crystal & space group & system & theory & remark & computed bandgap [eV] & measured \\
\hline
wurtzite ZnSe & - & - & GW (G0W0@PBE) & - & 2.36 & band gap = 2.8 eV (wurtzite, 300 K, direct) \\
tetragonal K2SnBr6 & P4/mnc & +2% uniaxial strain along [100] & HSE06@PBE & - & 2.56 & - \\
WMoS$_4$ & P$\bar{6}$m2, no. 187 & - & GW (G0W0@PBEsol) & - & 1.42 & WMoS4 (alloy, P63/mmc): band gap = 1.4 eV (photoluminescence at ambient conditions) \\
GeNbCSn & Pmm2 & - & r2SCAN & - & 0.00 & - \\
SnGe$_3$SSe$_3$ & Pm, no. 6 & +1.5% [001] uniaxial strain & GW (G0W0@PBE) & - & 0.82 & - \\
SiGe & P3m1, no. 156 & [1$\bar{1}$00]–[0001] shear strain: +2.25% & GW (G0W0@PBE) & doubtful: the k-points may have missed a band edge, or a crossing of bands & 0.71 & Si0.5Ge0.5 (alloy, amorphous): optical gap = 1.43 eV (film, hydrogenated a-Si,Ge:H, about 50 at.% Ge, magnetron sputtered, Tauc plot) \\
CSi3 & Pmma & - & PBEsol & - & 0.00 & - \\
Pb$_7$S$_6$Se & C2/m, no. 12 & +2% [001] uniaxial strain & HSE06@PBE & - & 0.64 & - \\
HfZrO$_4$ & P$\bar{4}$m2, no. 115 & - & HSE06 & - & 5.90 & - \\
Mg$_3$ZnO$_4$ & Pmmm, no. 47 & - & GW (G0W0@PBE) & - & 4.97 & - \\
Ga$_3$PAs$_2$ & Imm2, no. 44 & - & LDA+SOC & - & 0.68 & - \\
wurtzite ZnS & P63mc & - & HSE06@PBE & - & 3.38 & band gap = 3.91 eV (2H, 2 K, gap at Gamma) \\
Hf$_2$ZrSe$_6$ & P$\bar{3}$1m, no. 162 & at p = 1.5 GPa & PBE+D3(BJ) & - & 0.00 & - \\
Si3GeN4SeO & P1 & - & PBEsol & - & 3.51 & - \\
stannite-type Cu$_2$CdSnTe$_4$ & - & - & HSE06 & - & 0.62 & - \\
MgCd$_5$S$_3$Te$_3$ & Pm, no. 6 & +2.4% equibiaxial strain in (001) & WC & - & 0.59 & - \\
Na$_2$HgI$_4$ & I$\bar{4}$, no. 82 & - & MS2 & - & 2.70 & - \\
Zn$_3$S$_2$Se & C222, no. 21 & -1.2% [010] uniaxial strain & HSE06@PBE & - & 2.01 & - \\
cubic K$_2$SiF$_6$ & Fm$\bar{3}$m, no. 225 & -1.6% [001] uniaxial strain & PBE & - & 7.21 & unstrained K2SiF6 (Fm-3m): optical gap = 9.6 eV (powder, 7.3 K, exciton peak in synchrotron VUV luminescence excitation spectrum) \\
VNbO$_4$ & Pc, no. 7 & +1.6% equibiaxial strain in (001) & PBE & - & 0.00 & - \\
In$_2$AlP$_2$Sb & I$\bar{4}$m2, no. 119 & at the lattice parameters of In$_2$AlAs$_2$Sb & rev-vdW-DF2 & - & 0.00 & - \\
Y$_3$Sc$_2$InN$_6$ & P3m1, no. 156 & - & HSE06 & - & 1.43 & - \\
Sn$_3$SiO$_8$ & Immm, no. 71 & - & GW (G0W0@PBE) & - & 3.25 & - \\
NaPO3 & R-3c & +3% biaxial strain in the (0001) plane & PBE & - & 3.39 & - \\